We ran r²SCAN on a (001)-cut slab of manganese monoboride (about 8 Å thick, with Cr for the outermost Mn) and found that its total magnetic moment per atom is 1.10 μB per atom.
When the VNbO4(100) surface (I-4m2) (5.8 Å film) is calculated with GGA-PBEsol, the total magnetic moment per atom is 0.24 μB per atom.
When VSn3S8 (P-3m1) is calculated with LDA, the total magnetic moment per atom is 0.09 μB per atom.
When the (111) surface of Ni (Fm-3m) (4.0 Å film) is calculated with GGA-PBEsol, the total magnetic moment per atom is 0.72 μB per atom.
When TiWCo4 (P-6m2) is calculated with GGA-PBE (remark: doubtful), the total magnetic moment per atom is 0.36 μB per atom.
When a free-standing 2D crystal of VSnS2Se2 (C2/m) (2 layers) is calculated with GGA-PBE, the total magnetic moment per atom is 0.15 μB per atom.
We ran GGA-PBEsol on MoWMn2Co4P4 (Pm) and found that its total magnetic moment per atom is 0.52 μB per atom.
We ran GGA-PBEsol on the iron palladium(10-10) surface (R-3m) (6.2 Å film) and found that its total magnetic moment per atom is 1.65 μB per atom.
We ran WC on hcp cobalt and found that its total magnetic moment per atom is 1.58 μB per atom. In the lab, Co (P63/mmc) shows a saturation moment per atom of 1.72 μB (bulk).
We ran LDA on PtNi (C2/m) and found that its total magnetic moment per atom is 0.50 μB per atom. When Ni0.5Pt0.5 (alloy, Fm-3m) is measured, the saturation moment per atom is 0.22 μB (average moment per atom).
When cobalt disulfide (Pa-3) is calculated with GGA-PBEsol, the total magnetic moment per atom is 0.27 μB per atom. In the lab, CoS2 (Pa-3) shows a saturation moment per atom of 0.28 μB (pyrite).
When the CsMoFeP2(100) surface (I-4m2) (7.9 Å film) is calculated with GGA-PBE, the total magnetic moment per atom is 0.57 μB per atom.
We ran LDA on the MnFeTe2(10-10) surface (P-3m1) (3.6 Å film) and found that its total magnetic moment per atom is 1.58 μB per atom.
When the (11-20) surface of FeNi (R-3m) (5.0 Å film) is calculated with LDA, the total magnetic moment per atom is 1.78 μB per atom.
We ran LAK on VHfZrNbO8 (I-4) and found that its total magnetic moment per atom is 0.17 μB per atom.
We ran AM05 on SrCo2As2 (I4/mmm) and found that its total magnetic moment per atom is 0.19 μB per atom.
We ran LDA on PdNi3 (Pmmm) and found that its total magnetic moment per atom is 0.55 μB per atom. In experiments on Ni0.75Pd0.25 (alloy, Fm-3m), the saturation moment per atom is 0.59 μB.
When a free-standing 2D crystal of Fe4SeTe3 (Amm2) (1 layer) is calculated with PBE+D3(BJ), the total magnetic moment per atom is 0.95 μB per atom.
We ran GGA-PBE on MnNiAlSi (F-43m) and found that its total magnetic moment per atom is 0.05 μB per atom.
We ran GGA-PBE on ThCr2Si2-type SrCo2P2 and found that its total magnetic moment per atom is 0.13 μB per atom.
We ran PBE+D3(BJ) on a sheet of VOClBr (Imm2) (2 layers) and found that its total magnetic moment per atom is 0.25 μB per atom.
When TiNbO4 (I-4m2) is calculated with LDA, the total magnetic moment per atom is 0.00 μB per atom.
We ran WC on the (10-10) surface of NiAs-type CrSb (P63/mmc) (10.3 Å film) and found that its total magnetic moment per atom is 1.46 μB per atom.
When Fe2CoPd (P4/mmm) is calculated with GGA-PBE, the total magnetic moment per atom is 1.92 μB per atom.